{"formula": "rhombohedral LaPdGaSn", "sg": "R3m", "xc": "optB88-vdW", "E_form [eV per atom]": -0.75}
{"formula": "monoclinic Y3Zn2Al", "sg": "C2/m", "xc": "r2SCAN", "DOS near EF (about ±0.4 eV) [states/eV per atom]": 0.684, "max. Γ phonon freq. (computed cell) [cm^-1]": 263.7}
{"formula": "monoclinic Cu2InGaSe2Te2", "sg": "C2", "case": "biaxial ε∥ = -1.5%, (001) plane", "xc": "HSE06", "average volume per atom [Å3/atom]": 25.8}
{"formula": "orthorhombic Hf2SnGeO8", "sg": "C222", "xc": "r2SCAN", "frequency of the lowest Γ-point optical mode (negative values denote imaginary frequencies) [cm^-1]": 109.9, "one-third of the trace of the high-frequency dielectric tensor": 3.875, "n∞ (orientational average)": 1.968}
{"formula": "CdCN2", "sg": "R-3m", "case": "+1.6% biaxial strain in the (11-20) plane", "xc": "HSE06", "calculated minimum direct band gap [eV]": 3.592, "strain energy [meV/atom]": 3.822, "average in-plane normal stress (+ tensile, − compressive) [GPa]": 2.968}
{"formula": "monoclinic ScIn2AlN4", "sg": "C2/m", "xc": "r2SCAN", "frequency of the lowest Γ-point optical mode (negative values denote imaginary frequencies) [cm^-1]": 133.8, "one-third of the trace of the high-frequency dielectric tensor": 7.533, "n∞ (orientational average)": 2.745}
{"formula": "ZrTiTe4", "sg": "P2/m", "case": "+5.4% shear strain between [010] and [100]", "xc": "LDA", "remark": "without LO-TO splitting", "top zone-centre optical mode [cm^-1]": 255}
{"formula": "Heusler NbRu2Al", "case": "under uniaxial strain of +1% in the [111] direction", "xc": "r2SCAN", "remark": "without LO-TO splitting", "top zone-centre optical mode [cm^-1]": 309}
{"formula": "monoclinic MgV2S4", "sg": "C2/m", "xc": "r2SCAN", "remark": "doubtful: a missing or small moment may come from starting with too little spin, or none", "average volume per atom [Å3/atom]": 16.6}
{"formula": "KTlTeSe4", "sg": "Cm", "case": "+2.4% biaxial strain in the (001) plane", "xc": "PBEsol", "remark": "doubtful", "one-third of the trace of the high-frequency dielectric tensor": 14.04, "n∞ (orientational average)": 3.747}
{"formula": "HfZrRu2Sb2", "sg": "P-4m2", "xc": "r2SCAN+SOC", "average volume per atom [Å3/atom]": 20.8}
{"formula": "Na2Te", "sg": "P4/nmm", "lab value": "Na2Te (Fm-3m): volume = 32.42 Å³/atom (diffraction)", "xc": "PET-OMAD-S (machine-learned potential)", "average volume per atom [Å3/atom]": 29.3}
{"formula": "orthorhombic RbKInF5", "sg": "Pmmm", "xc": "HSE06", "calculated minimum direct band gap [eV]": 6.834}
{"formula": "cubic Sc4As3Se", "sg": "Pm-3m", "xc": "BEEF-vdW", "B0 [GPa]": 82}
{"formula": "rhombohedral Na2MgHgF6", "sg": "R3", "case": "under uniaxial strain of +0.5% in the [1-100] direction", "xc": "r2SCAN", "average volume per atom [Å3/atom]": 13.3}
{"formula": "tetragonal SrCuTeF", "sg": "P4/nmm", "case": "under uniaxial strain of -1.2% in the [100] direction", "xc": "PBEsol", "static dielectric constant κ": 13.4}
{"formula": "L10 VPt", "case": "under uniaxial strain of +2% in the [001] direction", "xc": "TPSS", "DOS near EF (about ±0.2 eV) [states/eV per atom]": 0.695, "average Fermi velocity [10⁵ m/s]": 4.687}
{"formula": "monoclinic GeTe2", "sg": "P21/c", "case": "at 3 gigapascals", "lab value": "GeTe2 (cubic): optical gap = 0.7 eV (film, annealed at 200 °C, crystallised, some Te-Te bonds, Tauc plot)", "xc": "HSE12", "calculated VBM–CBM gap [eV]": 0.00}
{"formula": "tetragonal Cs5AgBr4", "sg": "I4/mmm", "xc": "r2SCAN+D4", "hole effective mass (harmonic mean over directions) [m₀]": 0.700}
{"formula": "tetragonal YNi2GeP", "sg": "I4mm", "xc": "PBEsol", "E_form [eV per atom]": -0.96}
{"formula": "monoclinic AgSbS", "sg": "C2/m", "case": "at 3 gigapascals", "xc": "HSE06", "average volume per atom [Å3/atom]": 22.9}
{"formula": "cubic HfMo3N4", "sg": "Pm-3m", "xc": "SOGGA", "DOS near EF (about ±0.2 eV) [states/eV per atom]": 0.708}
{"formula": "trigonal SrSnV2O8", "sg": "P-3m1", "case": "biaxial ε∥ = -3%, (11-20) plane", "xc": "r2SCAN", "average volume per atom [Å3/atom]": 14.8}
{"formula": "cubic MgScCuZn", "sg": "F-43m", "xc": "LDA", "DOS near EF (about ±0.2 eV) [states/eV per atom]": 0.552, "average Fermi velocity [10⁵ m/s]": 5.255}
{"formula": "tetragonal VAgAl2", "sg": "P4/mmm", "xc": "r2SCAN+D3(BJ)-ATM", "ρ0λ along c [10⁻¹⁶ Ω m²]": 22.06}
{"formula": "trigonal TaSnSSe3", "sg": "P3m1", "xc": "r2SCAN+rVV10", "average volume per atom [Å3/atom]": 23.1}
{"formula": "rhombohedral LaHfN2", "sg": "R-3m", "xc": "r2SCAN+SOC", "E_form [eV per atom]": -1.78}
{"formula": "tetragonal Cr2CoAl3", "sg": "P4/mmm", "xc": "PBEsol", "remark": "not the ground state", "calculated VBM–CBM gap [eV]": 0.00}
{"formula": "monoclinic InSnI2Br", "sg": "Cm", "xc": "HSE06", "calculated VBM–CBM gap [eV]": 2.12}
{"formula": "2H-MoTe2", "sg": "P63/mmc", "lab value": "band gap = 1.0 eV (single crystal, resistivity versus temperature)", "xc": "DD-r2SCANH", "calculated VBM–CBM gap [eV]": 1.12}
{"formula": "tetragonal InAuCu2Sn8", "sg": "I4/mmm", "xc": "r2SCAN+rVV10", "average volume per atom [Å3/atom]": 24.6}
{"formula": "orthorhombic Ti2TaNbC4", "sg": "Pmmm", "xc": "BEEF-vdW", "average volume per atom [Å3/atom]": 10.8}